Compound; Space group; System; Functional; Remark; Result; experimental value
Lu2GaSi2; No. 71; -; PBEsol; -; DOS within ~0.2 eV of E_F 0.416 states/eV per atom; -
RbGdSeS; No. 10; -; HSE06; -; K_0 40 GPa; -
ordered PbZr0.5Ti0.5O3; No. 25; +0.75% biaxial strain in the (001) plane; MACE-MPA-0 (machine-learned potential); -; "strain energy 0.334 meV per atom; mean in-plane normal stress in the tension-positive convention 0.444 GPa"; -
CoPtAl2; P1; -; PBEsol+DMFT; -; calculated energy band gap 0.00 eV; -
P; R-3m; at 4 GPa; HSE06+D3; -; m_e* 0.26 m_0; P (black phosphorus, Cmce) at ambient pressure: electron mass = 0.103 m_e (single crystal, cyclotron mass, field perpendicular to bc plane, 1.3-3.2 meV, cyclotron resonance)
tetragonal yttrium dicarbide; No. 139; +3.6% shear strain between [100] and [001]; HSE06; -; calculated energy band gap 0.00 eV; unstrained YC2 (I4/mmm): band gap = 0 eV (a metal, no gap)
Pt3TeSSe4; No. 156; -; MN15-L; -; DOS within ~0.2 eV of E_F 0.202 states/eV per atom; -
Sr4CoAg3; No. 166; -; r²SCAN+rVV10; not the ground state; E_form 0.00 eV/atom; -
Sc4PAsSb2; P2/m; -; HSE06; -; calculated energy band gap 0.00 eV; -
Cu2ZnGeSTe3; No. 8; +2.4% biaxial strain in the (001) plane, other dimensions held; r2SCAN; -; "mean nearest-neighbor separation 2.443 angstrom; shortest bond length from Cu to its first coordination sphere 2.310 angstrom; largest Cu–ligand distance in the first coordination shell 2.629 angstrom"; -
ZrPd2O6; No. 162; -; MACE-MPA-0+D3(BJ) (machine-learned potential); -; softest optical mode frequency at q = 0 (negative if unstable) 154.5 cm^-1; -
C4H3Cl2NS; No. 14; at 3 GPa; rVV10; -; volume 12.2 Å^3/atom; C4H3Cl2NS (P21/c) at ambient pressure: volume = 15.05 Å³/atom (293 K, diffraction)
Mo4Cr; I4/m; -; LDA; -; DOS within ~0.2 eV of E_F 0.708 states/eV per atom; -
SrNiMnGe2; I-4m2; -; PBEsol; -; "DOS within ~0.2 eV of E_F 0.667 states/eV per atom; spin polarization ratio near the Fermi energy 9.64 %; maximum atom-resolved spin moment 2.716 μB"; -
manganese monoboride; No. 141; at 10 GPa; r2SCAN; -; "DOS within ~0.2 eV of E_F 0.302 states/eV per atom; spin polarization ratio near the Fermi energy 4.45 %; maximum atom-resolved spin moment 2.302 μB"; -
Nb4MnRu; No. 59; -; PET-OMat-S (machine-learned potential); -; K_0 202 GPa; -